Computed values

crystal	theory	computed Eg (direct) [eV]	experiment
cubic perovskite cesium magnesium trichloride	TASK	7.267	CsMgCl3 (P63/mmc): band gap 8.5 eV